Simulation summary

## In3BN4 (Pm)
GGA-PBEsol results
mean distance from the B site to its 4 nearest neighbours: 1.736 Å

## trigonal tellurium
LDA results
lattice constant a: 4.280 Å
lattice constant c: 5.943 Å
density: 6.742 g/cm³
mean distance to the nearest neighbour: 2.911 Å
observed: a = 4.457, c = 5.929 Å (hexagonal (A8), 293 K), density 6.2 g/cm³ (A8, 293 K)

## V2TaNbO8 (Imm2), -0.8% uniaxial strain along [010]
GGA-PBE results
volume: 11.1 Å³/atom

## Pt3Al (Pm-3m), +1.6% (001) biaxial strain
PET-OMat-S (machine-learned potential) results
volume: 15.2 Å³/atom

## wurtzite GaP (P63mc)
GGA-PBE results
energy of formation: -0.41 eV/atom
observed: GaP (F-43m): formation enthalpy -0.523 eV/atom

## PtAu (P-6m2)
EAM (force field) results
remark: doubtful: it relaxed to a cell whose proportions differ from the given one's by over 8%
volume: 17.1 Å³/atom

## Fe2RhNi (P4/mmm), -1.5% uniaxial strain along [001]
GGA-PBE results
net moment: 1.88 μB/atom

## GeSi2O6 (C2), [001] axis strained uniaxially by +2.4%
GW (G0W0 from PBEsol) results
calculated band gap: 7.79 eV

## LiAlS2 (P3m1)
LDA results
bulk modulus: 49 GPa

## InGa5P2As4 (Pm)
PET-OMAD-S (machine-learned potential) results
lowest optical phonon at the zone centre (negative if imaginary): 48.77 cm⁻¹

## MnCoS (F-43m)
GGA-PBEsol results
volume: 12.7 Å³/atom

## PbO (Pmn21)
LDA results
hole mass (harmonic mean over directions): 2.169 m_e

## LaScAl2O6 (Imm2), +1.5% (010) biaxial strain
GGA-PBEsol results
volume: 10.4 Å³/atom

## IrAgGa6 (P-6m2), at 2 gigapascals
GGA-PBEsol results
lattice constant a: 4.399 Å
lattice constant c: 8.034 Å
density: 8.860 g/cm³
mean distance to the nearest neighbour: 2.577 Å
shortest distance from Ir to its first shell of neighbours: 2.540 Å
longest distance from Ir to its first shell of neighbours: 2.868 Å

## MnZnS2 (Cm)
GGA-PBEsol results
mean distance from the S site to its 4 nearest neighbours: 2.333 Å

## La2Co3 (Cmce), [100] axis strained uniaxially by +1%
r²SCAN results
density of states within about 0.2 eV of the Fermi level: 0.870 states/eV per atom
spin polarisation near the Fermi level: -24.54 %
largest spin moment on one atom: 1.610 μB
observed: unstrained La2Co3 (Cmce): ordered moment 0.35 μB (powder, for Co, neutron diffraction)

## Ru2ClBr5 (Amm2)
PBE+D3(BJ) results
energy of formation: -0.53 eV/atom

## MnCl2, sheet
rVV10 results
remark: not the ground state
largest spin moment on one atom: 4.454 μB

## GeSi3 (P-4m2)
GGA-PBEsol results
remark: without LO-TO splitting
top optical phonon: 488 cm-1
observed: Si0.75Ge0.25 (diamond-type random alloy, Fd-3m): highest zone-centre phonon 502 cm⁻¹ (film, 300 K, Raman scattering)

## TaTi3Si4 (Pm)
LAK results
remark: doubtful: it includes the strain energy of another functional's geometry
energy of formation: -0.64 eV/atom

## cubic Laves phase LaNi2, biaxially strained by -4.5% in the (001) plane, cell otherwise fixed
GGA-PBE results
density of states within about 0.2 eV of the Fermi level: 0.597 states/eV per atom
energy relative to the unstrained cell: 52.13 meV/atom
mean in-plane stress, positive in tension: -12.56 GPa

## TaNbMoSi6 (P2221), 0% unlike-species pairs, P2221 ordering
GGA-PBEsol results
energy of formation: -0.60 eV/atom

## InGaO3 (C2/m)
LDA results
mean electron mass: 0.18 m_e

## Gd2Au2GaP (P-6m2), at 4 gigapascals
GGA-PBEsol results
lattice constant a: 4.289 Å
lattice constant c: 7.417 Å
density: 11.37 g/cm³
mean distance to the nearest neighbour: 2.677 Å
shortest distance from Ga to its first shell of neighbours: 2.476 Å
longest distance from Ga to its first shell of neighbours: 2.476 Å